First-principles data

- 33R-silicon carbide, -2.4% biaxial strain in the (10-10) plane: GGA-PBEsol atomic volume 9.9 Å^3/atom [experimental value: unstrained SiC (P3m1): volume 10.35 Å³/atom (diffraction)]
- BaNbO8Sb2 (P-3m1), on the lattice of BaNbP2O8: r²SCAN average nearest-neighbour interatomic distance 1.954 Å, average distance from the Sb site to its 4 nearest neighbors 1.873 Å
- epsilon-niobium nitride (P6_3/mmc): r²SCAN atomic volume 10.8 Å^3/atom [experimental value: NbN (Fm-3m): volume 10.52 Å³/atom (diffraction)]
- Co4CuNi2Pt (P4mm): MACE-MPA-0 (machine-learned potential) frequency of the lowest Γ-point optical mode (negative values denote imaginary frequencies) 67.72 1/cm
- Co2Cu3Ni6Ru4 (C2/m), -0.75% uniaxial strain along [010]: HSE (remark: doubtful: the run may have ended in a false, metastable or unconverged electronic or spin state) magnetization M 0.69 μ_B/atom
- In2LuNi (Cmcm), +2.4% biaxial strain in the (001) plane, other dimensions held: r²SCAN average nearest-neighbour interatomic distance 2.726 Å, min. In–1NN distance 2.660 Å, maximum distance from In to its first-shell neighbors 3.432 Å
- AuCs5O2S (P4/mmm): HSE calculated direct band gap 2.379 eV, median optical transition energy 7.897 eV
- Nb6InGa (Pm-3), +1.2% uniaxial strain along [111]: HSE calculated band gap 0.00 eV
- MgSiN2 (magnesium silicon nitride) (Cm), on the lattice of MgGeN2: GGA-PBEsol Debye temperature ΘD from the average sound velocity 816.6 K [experimental value: unstrained MgSiN2 (Pna21): Debye temperature 900 K (polycrystal, from elastic constants)]
- C4CuIr (Cmmm): GGA-PBEsol calculated band gap 0.00 eV
- Al4CoNi2Pt (Amm2): GGA-PBEsol density of states within about 0.2 eV of the Fermi energy 0.466 states/eV per atom, spin polarisation of the electronic states near the Fermi level -4.46 %, maximum spin magnetic moment on a single atom 0.387 μB
- Al9Fe2 (P2_1/c): MN12-SX density of states within about 0.4 eV of the Fermi energy 0.310 states/eV per atom